DFT results

orthorhombic IrSi, pressure: 7.5 GPa | DFT (r2SCAN) | average DOS within approximately ±0.2 eV of the Fermi level 0.328 states/eV per atom | Tm 2131 K [observed: IrSi (Pnma) at ambient pressure: melting point 1980 K]
TaNbC2 [P4/mmm], +1.5% uniaxial strain along [110] | DFT-PBEsol | cell volume per atom 11.1 Å3/atom
hexagonal diamond Si [P63/mmc], +3.6% biaxial strain in the (0001) plane, other dimensions held | spline MEAM (force field) | strain energy per atom 40.15 meV/atom | average in-plane stress (tensile positive) 8.433 GPa
FeCo2NiB4 [Pm, monoclinic], uniaxial strain ∥ [010]: +2% | DFT-PBEsol | cell volume per atom 7.6 Å3/atom
KCuVN2 [P-4m2, tetragonal], -1.5% biaxial strain in (001), no Poisson relaxation | DFT (r2SCAN) (remark: doubtful) | electron spin polarization in an energy window around EF 87.63 % | maximum site-projected spin moment 1.097 Bohr magnetons
cubic SrTiO3 [Pm-3m, cubic], +1.5% strain along [111], no Poisson relaxation | SCAN (remark: doubtful: it includes the strain energy of another functional's geometry) | strain energy per atom -6.711 meV/atom
α-quartz SiO2, uniaxial strain ∥ [11-20]: +1% | DFT-PBEsol | me* 0.50 m0 [observed: SiO2 (amorphous): electron mass 0.5 m_e (film, tunnelling effective mass, thermally grown thin oxide, Fowler-Nordheim tunnelling)]
C5Si7 [Cm, monoclinic] | GFN1-xTB (tight binding) | wavenumber of the lowest-lying optical phonon at the Brillouin zone centre (negative if imaginary) 100.1 1/cm
KSnO3 [P4mm, tetragonal], +5.4% [100]/[001] shear strain | WC | calculated energy gap 0.00 eV
LuTeF [R-3m, rhombohedral] | DFT-PBE | mh* (harmonic average over directions) 0.251 m0
SnC [P63mc, hexagonal] | DFT (LDA) | me* 0.11 m0
ReMoO6, freestanding sheet | DFT-PBEsol (remark: doubtful: it includes the strain energy of another functional's geometry) | formation enthalpy -1.76 eV atom⁻¹